Simulation summary

We ran PBEsol on In2GaAlO6 [R3, #146] (biaxially strained by +2.4% in the (0001) plane, cell otherwise fixed) and found that its calculated minimum direct band gap is 1.882 eV.
We ran optB88-vdW on PtZnSn2 [P-3m1, #164] and found that its density of states within about 0.2 eV of the Fermi energy is 0.416 states/eV per atom and its Fermi velocity averaged over the Fermi surface is 8.341 10⁵ m/s.
When AgPbLaTeO6 [F-43m] is calculated with MACE-MPA-0 (machine-learned potential), the min. optical phonon freq. at Γ (imag. as negative) is -245.5 cm^-1.
When KCr3O8 [C2/m, #12] (+1% strain applied along the [001] axis) is calculated with PBE, the maximum local spin moment is 2.660 Bohr magnetons.
We ran SevenNet-0 (machine-learned potential) on NaTiSSe [Pmm2] (remark: without LO-TO splitting) and found that its maximum zone-center phonon frequency (no LO-TO splitting) is 303 cm^-1.
We ran PET-MAD-S 1.6 (machine-learned potential) on Na2AuP [Cmcm, #63] (uniaxially strained by +1% along [001], zero transverse strain) and found that its min. optical phonon freq. at Γ (imag. as negative) is 54.96 cm^-1.
When a free-standing 2D crystal of SnMgO2 (cell parameters taken from SnCdO2) is calculated with HSE06@PBE, the calculated minimum direct band gap is 4.006 eV.
We ran LDA on CrTi2VC4 [C2/m, #12] and found that its density of states within about 0.2 eV of the Fermi energy is 0.473 states/eV per atom.
When BaTiO3 (Pm-3m) at ambient pressure is measured, the volume is 12.89 Å³/atom (diffraction). When cubic BaTiO3 [Pm-3m, #221] (P = 4 GPa) is calculated with rigid-ion Morse (force field), the atomic volume is 12.5 A^3/atom.
When Pt8Bi2Te [P4/mmm, #123] is calculated with SevenNet-0 (machine-learned potential) (remark: without LO-TO splitting), the maximum zone-center phonon frequency (no LO-TO splitting) is 156 cm^-1.
When PbSi2C3 [P63mc] (-3% biaxial strain in the (11-20) plane) is calculated with PET-OMat-S (machine-learned potential), the energy relative to the unstrained structure is 27.76 meV per atom and the mean in-plane stress σ_∥ (positive = tensile) is -11.39 GPa.
As measured, HgS (cinnabar, P3121) has a longitudinal speed of sound of 2.4 km/s and a transverse speed of sound of 1.27 km/s. As measured, HgS (phase not stated) has a Debye temperature of 152 K (calorimetric, extrapolated to 0 K). When β-HgS [F-43m] is calculated with PBEsol, the polycrystalline longitudinal sound velocity is 3.273 km s⁻¹, the transverse wave speed c_T in a polycrystalline solid is 1.438 km s⁻¹ and the Debye temperature Θ_D from the average sound velocity is 164.2 K.
We ran PBEsol on TiSnS2Se2 [P2/m, #10] and found that its calculated band-gap energy is 0.00 eV.
We ran PET-OMat-S (machine-learned potential) on CdZnTe2 [R3m, #160] and found that its compression modulus is 37 GPa.
We ran PBE on Zr2TiNbC2Si2 [Pmm2, #25] and found that its density of states within about 0.2 eV of the Fermi energy is 0.520 states/eV per atom.
When Sr2TiMoO6 [I4/m, #87] is calculated with r2SCAN, the magnetization M is 0.19 μB per atom.
We ran HSE06@PBE on SnGeO4 [Pmn21] (-1% biaxial strain in the (010) plane) and found that its calculated minimum direct band gap is 2.481 eV.
When Hf3ZrC4 [Cmmm, #65] (-1.5% strain applied along the [100] axis) is calculated with PBEsol, the atomic volume is 12.2 A^3/atom.
In the lab, Si0.5Ge0.5 (alloy, amorphous) shows an optical gap of 1.45 eV (film, hydrogenated a-Si,Ge:H, about 50 at.% Ge, glow discharge, Tauc plot). We ran PBEsol on SiGe [R-3m, #166] and found that its calculated band-gap energy is 0.32 eV.
When B2NP [C2/m, #12] is calculated with r²SCAN+rVV10, the lattice parameter a is 14.59 Å, the unit-cell parameter b is 2.824 Å, the c lattice constant is 5.031 Å, the crystallographic density D_x is 2.237 g/cm³, the average nearest-neighbor distance is 1.558 Å and the conventional unit-cell parameter β is 107.5 degrees.
When a free-standing 2D crystal of HfS3 (cell parameters taken from TiS3) is calculated with HSEsol (remark: doubtful: the step to a band edge, which was taken from another method's bands, may not hold here), the E_vac − E_VBM is 5.93 eV.
When SnGe7Se8 [Cm, #8] (biaxially strained by +2.4% in the (001) plane, cell otherwise fixed) is calculated with PBE0@PBE, the calculated minimum direct band gap is 2.419 eV.
When K2LiCoP2 [Ibam, #72] is calculated with PBE, the E_form is -0.40 eV per atom.
Measurements on Sb2Se3 (orthorhombic, Pnma) find a formation enthalpy of -127.6 kJ/mol (298 K). When rhombohedral Sb2Se3 [R-3m] is calculated with vdW-DF-cx, the E_form is -0.30 eV per atom.